GaB2N2As (space group P3m1), at 10 GPa by PET-OMat-S (machine-learned potential) -> volume per atom 10.1 Å³/atom
HfZn2GeO6 (space group R3, rhombohedral) by DFT-PBE -> ΔEf -2.02 eV/atom
24R-SiC, strained +3.6% in shear between [0001] and [1-100] by DFT (LDA) -> harmonic mean of the directional hole effective masses 0.605 m0, E_strained − E_unstrained 6.773 meV per atom, shear component of the stress tensor 5.877 GPa; vs experiment: unstrained SiC (6H, P63mc): hole mass 1 m_e
Sn2Hg2S3Te (space group Pmmm, orthorhombic) by DFT-PBE -> volume per atom 25.0 Å³/atom
GaAl3N4 (space group Pm, monoclinic) by rev-vdW-DF2 -> ΔEf -1.36 eV/atom
Nb2Ba4O9 (space group P-3m1, trigonal) by RPBE -> theoretical bandgap 3.11 eV
SnSb2Te4 (space group R-3m, rhombohedral) by DFT (LDA) -> volume per atom 31.4 Å³/atom; vs experiment: volume 31.94 Å³/atom (diffraction)
GaY2Sc3N6 (space group R3, rhombohedral) by DFT-PBE -> low-frequency dielectric constant 25.4
MoPN3 (space group Amm2, orthorhombic) by PET-OMAD-S (machine-learned potential) -> shear modulus (VRH average) 62.47 GPa, VRH-averaged elastic modulus E 169.8 GPa, ν_VRH 0.359, speed of sound (longitudinal, polycrystalline) 8.196 km/s, isotropic aggregate VS 3.842 km/s, elastic Debye temperature θD 544.0 K
ZnMgSeTe (space group R3m, rhombohedral) by DFT-PBEsol -> volume per atom 21.9 Å³/atom
TlGaTe2 (space group R-3m) by DFT-PBEsol -> volume per atom 28.0 Å³/atom; vs experiment: TlGaTe2 (I4/mcm): volume 30.48 Å³/atom (diffraction)
H2TaNbSe6 (space group R3) by DFT-PBE (remark: doubtful: it includes the strain energy of another functional's geometry) -> ΔEf -0.28 eV/atom
HfZr2S5Se (space group P3m1), +6.75% shear strain between [1-100] and [11-20] by PBE+D3(BJ) -> nearest-neighbor distance averaged over all atoms 2.539 angstrom, minimum first-shell distance around Hf 2.517 angstrom, longest Hf bond length in the first coordination shell 2.577 angstrom
TiZrCa2O6 (space group P4mm, tetragonal) by DFT-PBE -> effective mass of electrons 0.78 m0
Sr3Nb2O8 (space group R-3m) by DFT (r2SCAN) -> theoretical minimum direct band gap 5.010 eV
Cd2SSe (space group P3m1, trigonal) by vdW-DF-C09 -> harmonic mean of the directional hole effective masses 0.302 m0
Cr2LiNaF8 (space group Immm, orthorhombic) by PET-OMat-S (machine-learned potential) -> volume per atom 12.6 Å³/atom
AlCd4Sr5 (space group P4/mmm, tetragonal) by DFT-PBEsol -> bulk modulus B 35 GPa
Na3LiO2 (space group R-3m, rhombohedral) by DFT-PBEsol (remark: without LO-TO splitting) -> highest Γ-point phonon frequency 778 cm-1
PdPtCo (space group P3m1, trigonal) by DFT-PBE -> near-Fermi-level density of states (DOS, window half-width ≈ 0.2 eV) 1.034 states/eV per atom, mean magnitude of the group velocity on the Fermi surface 3.880 10⁵ m/s, degree of spin polarisation around EF -64.20 %, max. atomic spin moment ms 1.982 μ_B
NbCrSe4 (space group P-6m2, hexagonal) by SevenNet-0 (machine-learned potential) (remark: doubtful: it includes the strain energy of another functional's geometry) -> ΔEf -0.62 eV/atom
MoSSe (space group P-6m2, hexagonal), uniaxial strain ε = +2% along [11-20] by HSE06@PBE -> theoretical bandgap 1.08 eV; vs experiment: MoSSe (P3m1): band gap 1.96 eV (film, 1 layer, 13 K, scanning tunnelling spectroscopy)
polar orthorhombic HfO2 (space group Pca2_1, orthorhombic) by DFT-PBEsol -> ΔEf -3.55 eV/atom; vs experiment: HfO2 (phase not stated): formation enthalpy -3.919 eV/atom (298 K)
Li2Eu2Hg (space group P4/mbm) by PBE+U -> volume per atom 29.6 Å³/atom
Sb2RuAlO6 (space group C2/m, monoclinic) by PET-OMat-S (machine-learned potential) (remark: without LO-TO splitting) -> highest Γ-point phonon frequency 715 cm-1
AlGaInP3 (space group Cm, monoclinic), +1% uniaxial deformation along [010], cell otherwise fixed by PBE0@PBE -> theoretical minimum direct band gap 3.086 eV
InAl3N4 (space group Pm), +4.5% biaxial strain in the (001) plane by PET-OMat-S (machine-learned potential) -> E_strained − E_unstrained 47.25 meV per atom, mean in-plane stress σ∥ (positive = tensile) 13.46 GPa
K2GeAs2 (space group Ibam, orthorhombic), +1% biaxial strain parallel to (001) by DFT-PBEsol -> harmonic mean of the directional hole effective masses 0.948 m0, E_strained − E_unstrained 0.612 meV per atom, mean in-plane stress σ∥ (positive = tensile) 0.486 GPa
matlockite-type BaFCl (space group P4/nmm, tetragonal), +2.4% biaxial (001) strain at constant perpendicular cell length by PBE+D3(BJ) -> theoretical bandgap 5.49 eV
Al6N3PAs2 (space group Cm, monoclinic), uniaxial strain ε = -4.5% along [001] by revPBE+D3(BJ) -> E_strained − E_unstrained 10.63 meV per atom, uniaxial tensile stress (negative in compression) -5.089 GPa
ZrGeSi2S8 (space group I-4, tetragonal) by DFT-PBEsol -> volume per atom 18.3 Å³/atom
1T-HfSe2, uniaxial strain ε = -1% along [11-20] by GW (G0W0 from PBE) -> theoretical bandgap 0.83 eV; vs experiment: unstrained HfSe2 (P-3m1): band gap 1.13 eV